Computed values

At the PBEsol level, Ge5SiN8 in I-4 (-3% isotropic strain within the (100) plane) shows a ΔE vs. the undeformed cell of 15.26 meV/atom and a ⟨σ_∥⟩ (tension positive) of -7.076 GPa.
According to PBE, NaSnP in P63mc (+3% biaxial strain in the (10-10) plane, other dimensions held) (remark: doubtful) has an average electronic part of the relative permittivity of 10.65 and a n_avg (long-wavelength limit, mean over directions) of 3.264.
At the PBE+U level, K2Co2F7 in C2 shows a maximum atom-resolved spin moment of 3.280 Bohr magnetons.
In experiments on Zn2SrSb2 (P-3m1) at ambient pressure, a = 4.503, c = 7.721 Å (polycrystal). At the PBEsol level, Zn2SrSb2 in P-3m1 (at 1 GPa) shows a unit-cell parameter a of 4.455 Å, a cell parameter along the c axis of 7.544 Å, a density of 5.915 g/cm^3, a mean NN distance of 2.793 Å, a minimum first-shell coordination distance d_min of Sr of 3.276 Å and a d_max from Sr to its first coordination shell of 3.276 Å.
At the MACE-MPA-0 (machine-learned potential) level, Zr3Hf2O10 in I4/mmm shows an elastic stiffness c44 of 44.12 GPa, a VRH Poisson's ratio of 0.331, an isotropic aggregate V_P of 6.768 km/s, a transverse acoustic velocity v_T in polycrystalline form of 3.401 km/s and a Debye temperature (elastic) of 507.3 K.
According to PBEsol, Ti3Sr2BaO9 in Cmmm (+1% isotropic strain within the (001) plane) has a V/N of 12 A^3/atom.
According to PBE+U, Al2Fe2ScO7 in C2/c has a maximum atom-resolved spin moment of 4.030 Bohr magnetons.
At the PBEsol level, a free-standing 2D crystal of Bi4S3Te3 (in-plane strain: +1.6%, biaxial) shows a conduction-band effective mass of 0.12 m0.
At the PBE level, BST 50/50 in I4mm (remark: doubtful) shows a harmonic mean of the directional hole effective masses of 1.159 m0.
According to PBE, strontium hafnium oxide in P4/mbm has a V/N of 14 A^3/atom.
At the PW91 level, HfMoSe4 in P-4m2 shows a magnetic moment per atom of 0.3 μB per atom.
At the PET-OMAD-S (machine-learned potential) level, TiHf2N3 in P-3m1 (+4.5% isotropic strain within the (0001) plane) shows a V/N of 11 A^3/atom.
Experiment gives ZrTiO4 (Pbcn) a formation enthalpy of -2024.1 kJ/mol, or -3.4964 eV/atom (298 K). At the PBEsol level, zirconium titanate in P21 (remark: doubtful: it includes the strain energy of another functional's geometry) shows a formation energy of -3.3 eV/atom.
At the PET-OMAD-S (machine-learned potential) level, AlCa2Sb in Amm2 shows a G_H of 23.12 GPa, a polycrystalline Young's modulus (Hill) of 58.05 GPa, a VRH Poisson's ratio of 0.256, an isotropic aggregate V_P of 4.528 km/s, a transverse acoustic velocity v_T in polycrystalline form of 2.595 km/s and a Debye temperature (elastic) of 283.7 K.
At the GFN1-xTB (tight binding) level, InAl3P4 in P-43m (+0.5% isotropic strain within the (001) plane) shows a minimum optical phonon frequency ω_min at the Γ point (imaginary modes negative) of 79.51 cm-1.
At the PBEsol level, Zn2CdO3 in Imm2 (+1.5% isotropic strain within the (001) plane) shows a minimum optical phonon frequency ω_min at the Γ point (imaginary modes negative) of 80.14 cm-1.
According to PET-OMat-S (machine-learned potential), Pb3Mg2Se5 in I4/mmm (ε = +1.6% along [100], all other strain components zero) has a ΔE vs. the undeformed cell of 1.622 meV/atom and an axial stress under uniaxial loading (tensile positive) of 1.190 GPa.
According to PBE, B2 MoW in Pm-3m (uniaxially strained by -1.5% along [111]) (remark: without LO-TO splitting) has a top zone-centre optical mode of 190 cm-1.
At the revTPSS level, β′-RuTa shows an average DOS within approximately ±0.2 eV of the Fermi level of 0.981 states/eV per atom and an avg. Fermi velocity v_F of 4.957 10⁵ m/s.
According to PBEsol, AlNaCs2Cl6 in Fm-3m (-3% isotropic strain within the (001) plane) has a V/N of 26 A^3/atom.
In the lab, MnBaSb2 (I4/mmm) shows an ordered moment of 3.95 μB (for Mn, at 4 K, by neutron diffraction, on a single crystal). According to optB86b-vdW, MnBaSb2 in I4/mmm has a maximum atom-resolved spin moment of 3.563 Bohr magnetons.
In experiments on Sc2O3 (Ia-3), the volume is 11.96 Å³/atom (diffraction). According to MACE-MPA-0 (machine-learned potential), B-type Sc2O3 in C2/m has a V/N of 11 A^3/atom.
At the PBE level, Sn4Si3C in P3m1 shows a V/N of 25 A^3/atom.
At the LDA level, CrWTaC in P-6m2 shows a formation energy of 0.1 eV/atom.
According to r2SCAN, MoTi in R-3m has an average DOS within approximately ±0.2 eV of the Fermi level of 1.068 states/eV per atom.
According to PBE+D3, CuInNF in R3m has an average DOS within approximately ±0.2 eV of the Fermi level of 0.228 states/eV per atom and an avg. Fermi velocity v_F of 1.920 10⁵ m/s.
At the r2SCAN level, Al4Co3 in C2/m (remark: doubtful: it includes the strain energy of another functional's geometry) shows a formation energy of -0.4 eV/atom.
According to PET-OMat-S (machine-learned potential), ZnMgCa2N2I2 in Cmm2 has a V/N of 25 A^3/atom.
At the PBE0 level, TiSiC2 in P63mc (uniaxially strained by +3% along [0001]) shows a theoretical min. direct gap of 2.674 eV.
According to PBE+U, AgCo4Mn3O12 in Im-3 has a unit-cell parameter a of 7.340 Å.
At the PBE level, Zr2SrCaO6 in P4/mmm shows a density of 4.696 g/cm^3, a mean NN distance of 2.244 Å, a unit-cell parameter a of 4.157 Å, a cell parameter along the c axis of 8.312 Å and a closest interatomic contact involving zirconium of 2.059 Å.
According to LDA, Pt6FeMn in Fm-3m (remark: not the ground state) has an average DOS within approximately ±0.2 eV of the Fermi level of 0.902 states/eV per atom and a maximum atom-resolved spin moment of 3.492 Bohr magnetons.